Calculated properties

Pu-Al compound Pu3Al in Pm-3m
functional: DFT-r2SCAN
maximum on-site magnetic moment: 5.37 μB
magnetization: 2.04 T
unsigned degree of spin polarisation at EF: 9 %
energy by which FM order is favored over the best competing order: 104 meV per magnetic atom

In3VO6 (indium vanadium oxide) in R-3
functional: r2SCANh
maximum on-site magnetic moment: 1.55 μB
magnetization: 0.19 T
energy by which FM order is favored over the best competing order: -1 meV per magnetic atom

L21 AlZrCo2
functional: DFT-r2SCAN
maximum on-site magnetic moment: 1.26 μB
magnetization: 0.00 T
unsigned degree of spin polarisation at EF: 0.00 %
energy by which FM order is favored over the best competing order: -52 meV per magnetic atom
measured: saturation moment per atom 0.152 μB (L2_1)

Ni2SiO4 (nickel(II) orthosilicate) in Fd-3m
functional: DFT-HSE06
maximum on-site magnetic moment: 1.72 μB
magnetization: 0.00 T
energy by which FM order is favored over the best competing order: -1 meV per magnetic atom
measured: Ni2SiO4 (Pnma): ordered moment 2.03 μB (for Ni, 2 K, neutron powder diffraction)

Mg4MnB10 in P6/mmm
functional: DFT-r2SCAN
remark: the magnetic order is undecided
maximum on-site magnetic moment: 3.12 μB
magnetization: 0.00 T
unsigned degree of spin polarisation at EF: 0.00 %
energy by which FM order is favored over the best competing order: -3 meV per magnetic atom

La-Ni-Sn compound La3NiSn2 in Pnma
functional: DFT-r2SCAN
remark: the magnetic order is undecided
maximum on-site magnetic moment: 0.12 μB
magnetization: 0.06 T
unsigned degree of spin polarisation at EF: 53 %

Fe7Si2 (iron silicide) in P-3m1
functional: DFT-r2SCAN
maximum on-site magnetic moment: 2.63 μB
magnetization: 1.89 T
unsigned degree of spin polarisation at EF: 32 %
energy by which FM order is favored over the best competing order: 61 meV per magnetic atom

LaCu3Ni4O12 (lanthanum copper nickel oxide) in Im-3
functional: DFT-r2SCAN
maximum on-site magnetic moment: 0.93 μB
magnetization: 0.25 T
unsigned degree of spin polarisation at EF: 100 %
energy by which FM order is favored over the best competing order: 19 meV per magnetic atom